First-principles data

tetragonal MgNaAs (P4/nmm); PBEsol (remark: without LO-TO splitting); highest Γ-point phonon frequency 310 1/cm
zinc-blende CdTe (F-43m); bond-order (force field); V/N 34.1 Å3/atom [lab value: volume = 34.01 Å³/atom (diffraction)]
cubic PtHfSi (F-43m); PET-OMat-S (machine-learned potential); V/N 18.8 Å3/atom [lab value: PtHfSi (Pnma): volume = 15.91 Å³/atom (diffraction)]
tetragonal GeO2, biaxial ε_∥ = -1.5%, (001) plane; PBEsol on HSE06 bands with spin–orbit coupling; direction-averaged μ_e at 300 K 410.4 cm²/(V s); average electron mobility in the strained plane at 300 K 356.8 cm²/(V s); electron mobility perpendicular to the strained plane at 300 K 517.6 cm²/(V s)